First-principles data

Q: What does DFT (r2SCAN) give for WMo$_3$ [P4/mmm, no. 123] (remark: doubtful)?
A: The density of states within about 0.2 eV of the Fermi level is 0.452 states/eV per atom.

Q: What does DFT (PBE) give for cubic CoSe2 [Pa-3] (on the lattice of RuSe2)?
A: The density of states within about 0.4 eV of the Fermi level is 0.480 states/eV per atom, the spin polarisation near the Fermi level is 39.76 % and the largest spin moment on one atom is 0.937 μB.

Task: estimate the DFT (PBEsol) result for AlNbRu$_2$ [P4/mmm, no. 123].
Answer: density 9.304 g/cm³, mean distance to the nearest neighbour 2.643 Å, lattice constant a 3.081 Å, lattice constant c 6.054 Å and mean distance from the Al site to its 8 nearest neighbours 2.633 Å

Task: estimate the r2SCANh result for vacancy-ordered double perovskite Rb2ZrCl6 [Fm-3m].
Answer: computed band gap 4.79 eV

Task: estimate the PET-OMAD-S (machine-learned potential) result for chalcopyrite silver aluminum disulfide.
Answer: shear modulus (Hill average) 18.53 GPa, Young's modulus (Hill average) 51.17 GPa, elastic constant C11 90.09 GPa, elastic constant C12 65.94 GPa, elastic constant C13 61.65 GPa and elastic constant C33 84.57 GPa

Q: What does DFT (PBE) give for cadmium(II) sulfide [P6$_3$/mmc, no. 194]?
A: The energy relative to the wurtzite structure is 182.3 meV/atom.

Task: estimate the DFT (PBEsol) result for zinc-blende ZnSe [F-43m].
Answer: hole mass (harmonic mean over directions) 0.217 m_e
Experimentally, it has a hole mass of 0.6 m_e (zincblende, 300 K).

Task: estimate the DFT (PBEsol) result for β-tin (under biaxial strain of +2.4% in the (001) plane) (remark: without LO-TO splitting).
Answer: highest zone-center phonon frequency 116 cm-1
In experiments on unstrained Sn (beta-Sn, body-centred tetragonal, I41/amd), the highest zone-centre phonon is 125.1 cm⁻¹ (300 K, Raman scattering).

Task: estimate the DFT (r2SCAN) result for Hf$_2$CN [P-6m2, no. 187].
Answer: formation energy -1.38 eV/atom

Q: What does DFT (PBEsol) give for zincblende magnesium selenide?
A: The volume is 26.1 Å³/atom.

Task: estimate the DFT (PBEsol) result for epsilon-zirconium dihydride [I4/mmm, no. 139] (at a pressure of 5 GPa).
Answer: volume 8.6 Å³/atom
In the lab, ZrH2 (I4/mmm) at ambient pressure shows a volume of 9.09 Å³/atom (diffraction).

Task: estimate the DFT (PBE) result for TaNbMoP$_3$ [P3m1, no. 156].
Answer: density of states within about 0.2 eV of the Fermi level 0.406 states/eV per atom